Computed values

At the r2SCAN level, lithium metaaluminate (LiAlO2) (space group P63mc) shows an atomic volume of 8.1 Å^3/atom. As measured, LiAlO2 (P41212) has a volume of 10.52 Å³/atom (diffraction).
At the r2SCAN level, L21 InAg2Tm (remark: 4f moments left out) shows a net magnetic moment μ of 0.00 μB/atom.
According to DD-RSH-CAM with spin-orbit coupling, AgK5P2 (space group R-3m) has a calculated band gap of 2.14 eV.
According to r2SCANh, GaNiF6 (space group P-1) has an atomic volume of 10.9 Å^3/atom.
According to r2SCAN, Mg2GeS4 (space group Pnma) has an E_f of -1.17 eV/atom.
According to PBE, chalcopyrite CuTlS2 (space group I-42d) has a ρ of 5.98 g/cm^3, a decomposition energy ΔEd (compound minus competing phases) of 2 meV/atom, a cohesive energy (E_coh) of 3.14 eV/atom and a Fermi-level density of states of 0.04 per eV per atom. Measurements on it find a density of 6.32 g/cm³ (chalcopyrite).
At the r2SCAN level, TlGd3C (space group Pm-3m) shows a ρ of 9.30 g/cm^3, a decomposition energy ΔEd (compound minus competing phases) of -116 meV/atom, a cohesive energy (E_coh) of 4.85 eV/atom and a Fermi-level density of states of 0.06 per eV per atom.
At the PBEsol+DMFT at 600 K, paramagnetic level, MnKO2 (space group C2/m) (double counting: following, kelvin: 600) shows a band gap of the paramagnetic state from DMFT of 2.5 eV, a maximum persistent local magnetic moment along one axis in the paramagnetic state (DMFT) of 3.9 μB and a largest equal-time local moment along one axis in DMFT of 4.00 μB.